Computed values

At the HSE level, RbCdPuBr6 (space group P-31c, #163) shows a calculated VBM–CBM gap of 3.45 eV.

At the HSE level, Hf2SeS3 (space group P-3m1, #164) shows a calculated VBM–CBM gap of 1.52 eV.

According to r2SCAN+rVV10, BaTiS4 (space group C2/c, #15) has a calculated VBM–CBM gap of 1.57 eV.

According to HSE, RbDy(SeO4)2 (space group P-3, #147) (remark: 4f levels left out) has a calculated VBM–CBM gap of 6.16 eV.

When NiCo2S4 (spinel, Fd-3m) is measured, the band gap is 0 eV (metallic, no gap). According to HSE, NiCo2S4 (space group P4122, #91) has a calculated VBM–CBM gap of 0.00 eV.

At the HSE level, Zr2VTe4 (space group C2/m) shows a calculated VBM–CBM gap of 0.00 eV.

At the HSE level, RbBaGaF6 (space group P-31c, #163) shows a calculated VBM–CBM gap of 8.10 eV.

At the GW (G₀W₀@r2SCAN) level, MgHgCd2Se4 (space group I-42m, #121) shows a calculated VBM–CBM gap of 1.87 eV.

At the HSE level, NiSbO2 (space group C2221) shows a calculated VBM–CBM gap of 0.83 eV.

At the HSE level, NiPdF6 (space group Fm-3m, #225) shows a calculated VBM–CBM gap of 2.90 eV.

At the HSE level, EuInGe2O7 (space group C2, #5) shows a calculated VBM–CBM gap of 3.55 eV.

According to r²SCAN, TiFe6P4 (space group P-6m2, #187) has a calculated VBM–CBM gap of 0.00 eV.

At the HSE level, Th2H2TeS2 (space group R-3m, #166) shows a calculated VBM–CBM gap of 3.41 eV.

At the r2SCAN+rVV10 level, CeIBr3 (space group C2/m, #12) shows a calculated VBM–CBM gap of 0.86 eV.

When BiCuW2O8 (P-1) is measured, the smallest direct gap is 1.97 eV (triclinic, powder, steady-state photoluminescence). At the HSE level, BiCuW2O8 (space group P-1, #2) shows a calculated VBM–CBM gap of 2.36 eV.

According to HSE, Na3MnIn3Cl8 (space group R-3m, #166) has a calculated VBM–CBM gap of 3.07 eV.